Computed values

Crystal; Space group; Case; Theory; Volume [Å³ per atom]; experiment
MgCd2Hg2Se5; I-4m2; -1.2% uniaxial strain along [110]; MACE-MPA-0 (machine-learned potential); 29.9; -
strontium calcium arsenide SrCa2As2; No. 164; (0001) in-plane biaxial strain of +2.4%; optB88-vdW; 31.0; -
Ca-Ag-Ga compound Ca3Ag2Ga; No. 123; -; MACE-MPA-0 (machine-learned potential); 25.5; -
Au2P2Se3S; No. 1; -; vdW-DF-cx; 22.3; -
cadmium zinc selenide Cd3ZnSe4; No. 160; at a pressure of 1 GPa; r²SCAN; 26.8; -
α-Bi2SeO5; -; -; rVV10; 16.4; volume = 15.91 Å³/atom (293 K, diffraction)
InAl3N2As2; No. 156; (11-20) in-plane biaxial strain of +0.5%; vdW-DF2; 19.2; -
bixbyite Al2O3; Ia-3; -; HSE06; 8.7; Al2O3 (R-3c): volume = 8.47 Å³/atom (diffraction)
SbAl3P4; P3m1; -; WC; 22.6; -
indium tin antimonide InSnSb; No. 186; uniaxial strain ∥ [0001]: -2.4%; HSEsol+SOC; 28.2; -
Ca-Ag-In compound CaAgIn2; No. 160; -; PBEsol; 25.5; -
calcium chloride CaCl2; No. 166; -; rev-vdW-DF2; 27.3; CaCl2 (Pnnm): volume = 28.09 Å³/atom (diffraction)
C3BrN; No. 11; at a pressure of 2 GPa; rVV10; 16.2; -
copper titanium telluride Cu4TiTe4; No. 121; -; LDA; 22.7; -
Sc-La-Al compound Sc3LaAl8; No. 156; -; r2SCAN+SOC; 19.2; -
Cd2HgZn3S6; P3m1; -1% biaxial strain in the (10-10) plane; r²SCAN; 22.2; -
HfZr2S2Se4; No. 156; (0001) in-plane biaxial strain of +0.75%; r2SCAN+D3(BJ); 24.8; -
I8BrCl3; P1; -; rVV10; 37.8; -
WMn2Ga; Fm-3m; -; HSE12; 15.2; -
C2BiO3; No. 12; -; rVV10; 14.1; -
HfZrN2O; No. 107; uniaxial strain ∥ [110]: +1.5%; LDA; 17.1; -
Zn2Cd4SeTe5; No. 156; (0001) in-plane biaxial strain of +3%; r²SCAN; 33.1; -
rubidium potassium palladium bromide RbKPdBr4; No. 47; -; vdW-DF2; 36.0; -
Hf-Ru-Ir-Al compound HfRuIrAl; No. 216; uniaxial strain ∥ [111]: +1%; vdW-DF2; 16.5; -
A15 Nb3Ge; No. 223; uniaxial strain ∥ [001]: -1.5%; PBEsol; 16.5; unstrained Nb3Ge (Pm-3n): volume = 17.25 Å³/atom (diffraction)
NbMo2AlC2; P63/mmc; -; SevenNet-0 (machine-learned potential); 12.7; -
Zr-Nb-Mo-Pd compound ZrNbMoPd; No. 216; -; HSE06; 17.3; -
Ba-Mg-Cu-Al compound BaMgCu2Al2; No. 164; -; HSE06; 22.1; -
Nb-Mo-Pt-Cu compound NbMo5PtCu; No. 25; -; PET-MAD-S 1.6 (machine-learned potential); 15.3; -
sodium calcium hafnium telluride Na2CaHfTe4; No. 10; -; PET-OMAD-S (machine-learned potential); 29.6; -
beryllium silver titanium sulfide BeAg2TiS4; No. 121; uniaxial strain ∥ [100]: -3%; HSE06; 20.2; -
lanthanum yttrium sulfide LaYS2; No. 123; -; SOGGA11; 22.5; -